In<sub>2</sub>Sn<sub>7</sub> (space group P-31m) by DFT (r2SCAN) -> lattice constant a 5.790 Å, lattice constant c 8.450 Å, density 7.178 g/cm³, mean distance to the nearest neighbour 3.333 Å, shortest distance from In to its first shell of neighbours 3.343 Å, longest distance from In to its first shell of neighbours 3.447 Å
Co3GeSi (space group Cmcm) by DFT (PBEsol) -> lattice constant a 2.797 Å, lattice constant b 11.62 Å, lattice constant c 7.209 Å, density 7.865 g/cm³, mean distance to the nearest neighbour 2.295 Å, shortest distance from Si to its first shell of neighbours 2.266 Å
MoIr (space group Pnma), under uniaxial strain of -2% in the [001] direction by DFT (r2SCAN) -> lattice constant a 9.674 Å, lattice constant b 4.451 Å, lattice constant c 5.457 Å, density 16.29 g/cm³, mean distance to the nearest neighbour 2.712 Å, shortest distance from Ir to its first shell of neighbours 2.701 Å
Ge<sub>6</sub>Se<sub>5</sub>Te (space group C2/m), at 2 gigapascals by DFT (r2SCAN) -> lattice constant a 17.39 Å, lattice constant b 3.951 Å, lattice constant c 8.100 Å, density 5.865 g/cm³, mean distance to the nearest neighbour 2.684 Å, shortest distance from Te to its first shell of neighbours 2.896 Å
HfGe2 (space group Cmcm) by DFT (r2SCAN) -> lattice constant a 3.779 Å, lattice constant b 15.00 Å, lattice constant c 3.749 Å, density 10.12 g/cm³, mean distance to the nearest neighbour 2.666 Å [experiment: a = 3.815, b = 15.004, c = 3.78 Å (diffraction, on the paper's own axes)]
PuCoC<sub>2</sub> (space group Amm2), +1.5% (001) biaxial strain by DFT (PBEsol) -> lattice constant a 3.612 Å, lattice constant b 4.555 Å, lattice constant c 5.788 Å, density 11.40 g/cm³, mean distance to the nearest neighbour 1.836 Å, shortest distance from Pu to its first shell of neighbours 2.610 Å
RhNi<sub>2</sub>Cu<sub>2</sub>Al<sub>5</sub> (space group P4mm), -0.5% (001) biaxial strain by DFT (r2SCAN) -> lattice constant a 2.926 Å, lattice constant c 14.56 Å, density 6.427 g/cm³, mean distance to the nearest neighbour 2.511 Å, shortest distance from Ni to its first shell of neighbours 2.464 Å, longest distance from Ni to its first shell of neighbours 2.926 Å
CdZn<sub>5</sub>Se<sub>4</sub>Te<sub>2</sub> (space group P31m) by hybrid DFT (HSE06) -> lattice constant a 7.236 Å, lattice constant c 6.864 Å, density 5.390 g/cm³, mean distance to the nearest neighbour 2.516 Å, shortest distance from Se to its first shell of neighbours 2.462 Å, longest distance from Se to its first shell of neighbours 2.677 Å
Zn<sub>3</sub>P<sub>2</sub>O<sub>8</sub> (space group P-1), under uniaxial strain of -2.25% in the [010] direction by hybrid DFT (HSE06) -> lattice constant a 4.982 Å, lattice constant b 5.065 Å, lattice constant c 6.611 Å, density 4.342 g/cm³, mean distance to the nearest neighbour 1.631 Å, shortest distance from P to its first shell of neighbours 1.521 Å [experiment: unstrained Zn3P2O8 (phase not stated): density 3.83 g/cm³]
NbGeO<sub>4</sub> (space group Cmmm), -1% (001) biaxial strain by DFT (r2SCAN) -> lattice constant a 6.481 Å, lattice constant b 6.589 Å, lattice constant c 2.931 Å, density 6.090 g/cm³, mean distance to the nearest neighbour 1.902 Å, shortest distance from Nb to its first shell of neighbours 1.999 Å
Y<sub>2</sub>Ni<sub>3</sub>MnGe<sub>4</sub> (space group P-4m2) by DFT (r2SCAN) -> lattice constant a 4.034 Å, lattice constant c 10.02 Å, density 7.123 g/cm³, mean distance to the nearest neighbour 2.520 Å, shortest distance from Y to its first shell of neighbours 3.075 Å, longest distance from Y to its first shell of neighbours 3.280 Å
ordered HfSe<sub>0.75</sub>Te<sub>1.25</sub>, sheet by DFT (r2SCAN) -> lattice constant a 3.917 Å, lattice constant b 13.55 Å, mean distance to the nearest neighbour 2.757 Å, height between the outermost atoms 3.642 Å, shortest distance from Se to its first shell of neighbours 2.662 Å, longest distance from Se to its first shell of neighbours 2.674 Å
Sr2SiGeH12 (space group R-3m), +1.2% biaxial strain in the (0001) plane by hybrid DFT (HSE06) -> lattice constant a 6.761 Å, lattice constant c 12.48 Å, density 2.904 g/cm³, mean distance to the nearest neighbour 1.744 Å, shortest distance from Si to its first shell of neighbours 1.596 Å, longest distance from Si to its first shell of neighbours 1.596 Å
PtCuPTe<sub>2</sub> (space group Cmc2<sub>1</sub>) by DFT (r2SCAN) -> lattice constant a 3.987 Å, lattice constant b 17.34 Å, lattice constant c 6.252 Å, density 8.375 g/cm³, mean distance to the nearest neighbour 2.485 Å
HfNb<sub>2</sub>MoC<sub>4</sub> (space group C2/m), under uniaxial strain of -1.5% in the [001] direction by DFT (r2SCAN) -> lattice constant a 10.54 Å, lattice constant b 3.177 Å, lattice constant c 5.430 Å, density 9.423 g/cm³, mean distance to the nearest neighbour 2.213 Å, shortest distance from Nb to its first shell of neighbours 2.194 Å
Sr₂HfIrO₆ (space group C2/m, no. 12) by DFT (r2SCAN) -> lattice constant a 9.819 Å, lattice constant b 5.661 Å, lattice constant c 5.719 Å, density 8.237 g/cm³, mean distance to the nearest neighbour 2.115 Å, β of the conventional cell 125.5 °
Ti5VSn2O2 (space group Amm2), at 9 GPa by DFT (r2SCAN) -> lattice constant a 8.135 Å, lattice constant b 3.077 Å, lattice constant c 11.12 Å, density 6.679 g/cm³, mean distance to the nearest neighbour 2.194 Å, shortest distance from O to its first shell of neighbours 2.047 Å
SO<sub>2</sub> (sulfur(IV) oxide) (space group P1) by rev-vdW-DF2 -> lattice constant a 3.883 Å, lattice constant b 4.928 Å, lattice constant c 6.010 Å, density 1.993 g/cm³, mean distance to the nearest neighbour 1.452 Å [experiment: SO2 (phase not stated): density 1.928 g/cm³ (82 K)]
SrTiV<sub>2</sub>O<sub>8</sub> (space group P-3m1) by hybrid DFT (HSE06) -> lattice constant a 5.488 Å, lattice constant c 6.730 Å, density 3.456 g/cm³, mean distance to the nearest neighbour 1.786 Å, shortest distance from V to its first shell of neighbours 1.625 Å, longest distance from V to its first shell of neighbours 1.723 Å
Ti3TaC2N2 (space group R-3m), +0.75% biaxial strain in the (10-10) plane by DFT (PBEsol) -> lattice constant a 3.036 Å, lattice constant c 29.91 Å, density 7.811 g/cm³, mean distance to the nearest neighbour 2.136 Å, shortest distance from Ta to its first shell of neighbours 2.192 Å, longest distance from Ta to its first shell of neighbours 2.199 Å
MgZn3C4N8 (space group R-3m) by DFT (r2SCAN) -> lattice constant a 6.485 Å, lattice constant c 14.04 Å, density 3.706 g/cm³, mean distance to the nearest neighbour 1.463 Å
V<sub>2</sub>Cu<sub>3</sub>Ni<sub>3</sub> (space group Pmmm), under uniaxial strain of +2.4% in the [010] direction by DFT (PBEsol) -> lattice constant a 3.403 Å, lattice constant b 3.686 Å, lattice constant c 7.401 Å, density 8.381 g/cm³, mean distance to the nearest neighbour 2.494 Å, shortest distance from Cu to its first shell of neighbours 2.504 Å
C<sub>8</sub>H<sub>4</sub>N<sub>2</sub>Se<sub>2</sub> (space group P2<sub>1</sub>/c), at 1 gigapascals by HSE06+D3 -> lattice constant a 3.975 Å, lattice constant b 15.83 Å, lattice constant c 7.113 Å, density 2.494 g/cm³, mean distance to the nearest neighbour 1.279 Å, shortest distance from N to its first shell of neighbours 1.282 Å
C<sub>2</sub>H<sub>8</sub>MgN<sub>2</sub>O<sub>4</sub>S<sub>2</sub> (space group P2<sub>1</sub>/c), at 2 gigapascals by HSE06+D3 -> lattice constant a 7.434 Å, lattice constant b 9.029 Å, lattice constant c 6.625 Å, density 1.692 g/cm³, mean distance to the nearest neighbour 1.141 Å, shortest distance from O to its first shell of neighbours 0.974 Å [experiment: C2H8MgN2O4S2 (P21/c): a = 7.869, c = 7.488 Å (diffraction, on the paper's own axes)]